DFT results

rVV10 predicts that TlGaSSe (P-6m2) (+2% uniaxial strain along [11-20]) has a lattice parameter c of 16.21 angstrom, a calculated density of 5.836 g/cm3, a nearest-neighbor distance averaged over all atoms of 2.586 angstrom, a minimum first-shell distance around Ga of 2.448 angstrom, a first-shell Ga bond distance (max.) of 2.498 angstrom and a ⟨ε$_⊥$⟩ of -0.564 %.
LDA predicts that CsAlH4 (Cmc21) (remark: doubtful: it includes the strain energy of another functional's geometry) has a formation energy of -0.27 eV/atom. As measured, CsAlH4 (phase not stated) has a formation enthalpy of -165 kJ/mol (298 K).
GFN1-xTB (tight binding) gives monoclinic In$_5$NP$_3$As (Cc) (Cc configuration, 42% heteroatomic pairs) a relative energy E$_{rel}$ (reference: Cm ordering) of -8.429 meV atom⁻¹.
PBE+SOC gives tetragonal AgNiSi$_4$ (P4/mmm) (at p = 6 GPa) (remark: doubtful) an electronic density of states near the Fermi level (within about 0.2 eV) of 0.380 states/eV per atom.
PBEsol predicts that tetragonal Tl$_2$CaSi$_2$ (P4mm) (under biaxial strain of -1% in the (110) plane) has an average volume per atom of 28.1 A^3/atom.
MACE-MPA-0+D3(BJ) (machine-learned potential) predicts that Y3InN4 (C2/m) (C2/m order with 46% unlike pairs) has an E$_{rel}$ (reference: C2/m ordering, 42% unlike pairs) of 5.104 meV atom⁻¹.
r2SCAN gives tetragonal RuNi (P4/mmm) an average volume per atom of 12.1 A^3/atom.
PET-MAD-S 1.6 (machine-learned potential) gives Ga4Al2N5Sb (Pm) (remark: without LO-TO splitting) a highest Γ-point phonon frequency of 750 cm^-1.
PBEsol predicts that TiV2NbO8 (Pm) has a lattice parameter a of 5.852 angstrom, a cell length b of 3.843 angstrom, a lattice parameter c of 8.759 angstrom, a calculated density of 3.125 g/cm3, a nearest-neighbor distance averaged over all atoms of 1.843 angstrom and a cell angle beta (conventional cell) of 90.46 °.
PBE+D3(BJ) predicts that rhombohedral BiSbSe$_2$Te (R3m) (under biaxial strain of +2.4% in the (0001) plane) has a strain perpendicular to the (0001) plane of -2.708 %.
MACE-MPA-0 (machine-learned potential) gives B2 ZnAu an average volume per atom of 16.2 A^3/atom. Measurements on it find a volume of 15.48 Å³/atom (diffraction).
PBEsol gives Pb2HfSnO6 (P4mm) (-0.5% biaxial strain in the (001) plane) an E$_{strained}$ − E$_{unstrained}$ of 0.706 meV atom⁻¹ and a mean biaxial stress (tension positive) of -1.371 GPa.
rSCAN predicts that AgInFe4O8 (F-43m) (remark: not the ground state; doubtful) has a net magnetic moment μ of 1.43 Bohr magnetons per atom.
PBEsol gives fergusonite yttrium orthoniobate (C2/c) an average volume per atom of 12.1 A^3/atom. Experimentally, it has a volume of 12.36 Å³/atom (diffraction).
AM05 predicts that cristobalite-type boron orthophosphate (under biaxial strain of +2.25% in the (001) plane) has an average volume per atom of 11.3 A^3/atom. In the lab, unstrained BPO4 (I-4) shows a volume of 10.38 Å³/atom (diffraction).
PBEsol gives trigonal AlGaInP$_3$ (P3m1) (under biaxial strain of +2% in the (0001) plane) a strain perpendicular to the (0001) plane of -1.063 %.
PET-OMat-S (machine-learned potential) gives Cu3Au-type Au$_3$Pd (under uniaxial strain of -1.5% in the [001] direction) a minimum optical phonon frequency ω$_{min}$ at the Γ point (imaginary modes negative) of 84.03 cm^-1.
LDA predicts that CrPS4 (C2/m) (-2.25% biaxial strain in the (001) plane) has a max. atomic spin moment m$_s$ of 2.985 μ_B, an E$_{strained}$ − E$_{unstrained}$ of 8.496 meV atom⁻¹ and a mean biaxial stress (tension positive) of -3.270 GPa. As measured, unstrained CrPS4 (C2/m) has an ordered moment of 2.8 μB (for Cr, 3 K, neutron powder diffraction).
EAM (force field) predicts that monoclinic ReW$_3$ (P2/m) (under biaxial strain of +2% in the (001) plane) has an average volume per atom of 15.5 A^3/atom.
MACE-MPA-0 (machine-learned potential) predicts that hexagonal Pb$_2$CGe (P6$_3$mc) (under uniaxial strain of +1.2% in the [1-100] direction) has an average volume per atom of 25.1 A^3/atom.
revPBE gives ZrWC2 (P-6m2) (-2% biaxial strain in the (0001) plane) a calculated bandgap of 0.00 eV.
PBE predicts that tetragonal ZnNiMn$_2$ (P4/mmm) (under uniaxial strain of +1% in the [100] direction) has a lattice parameter c of 6.117 angstrom, a calculated density of 7.375 g/cm3, a nearest-neighbor distance averaged over all atoms of 2.553 angstrom, a minimum first-shell distance around Zn of 2.629 angstrom, a first-shell Zn bond distance (max.) of 3.059 angstrom and a ⟨ε$_⊥$⟩ of -0.452 %.
r2SCAN predicts that orthorhombic WNbO$_4$ (Pmn2$_1$) has an electronic density of states near the Fermi level (within about 0.4 eV) of 0.391 states/eV per atom.
PBEsol gives trigonal AlYN$_2$ (P3m1) a calculated density of 4.237 g/cm3, a nearest-neighbor distance averaged over all atoms of 1.978 angstrom, a lattice parameter a of 3.460 angstrom, a lattice parameter c of 5.439 angstrom and a mean distance between the yttrium site and the 4 closest atoms of 2.187 angstrom.
PBEsol predicts that cubic diamond (carbon) (under biaxial strain of +3.6% in the (001) plane) (remark: doubtful) has an E$_{strained}$ − E$_{unstrained}$ of 45.50 meV atom⁻¹.
HSE03 gives rhombohedral Ag$_4$As$_4$Se$_7$S (R3m) a calculated bandgap of 0.19 eV.
PBEsol predicts that trigonal barium metaantimonate (P-31m) has a low-frequency dielectric constant of 10.0.
PBEsol+D3 gives hexagonal Ga$_2$SeS (P-6m2) an average volume per atom of 22.4 A^3/atom.
HSE06@PBE gives Cd2HgS2Se (P3m1) (at 0.5 GPa) a calculated bandgap of 0.96 eV.
r2SCAN predicts that trigonal PtSSe (P-3m1) (P-3m1 configuration, 12% heteroatomic pairs) (remark: doubtful: it includes the strain energy of another functional's geometry) has an E$_{rel}$ (reference: P-3m1 ordering, 25% unlike pairs) of -2.701 meV atom⁻¹.
PBE predicts that C54-titanium disilicide (under biaxial strain of +3% in the (010) plane) has an average volume per atom of 15.0 A^3/atom. Experiment gives unstrained TiSi2 (Fddd) a volume of 14.14 Å³/atom (diffraction).
GW (G₀W₀@LDA) gives orthorhombic GeSiO$_4$ (Cmmm) (under biaxial strain of +2.4% in the (001) plane, other dimensions fixed) a calculated bandgap of 4.83 eV.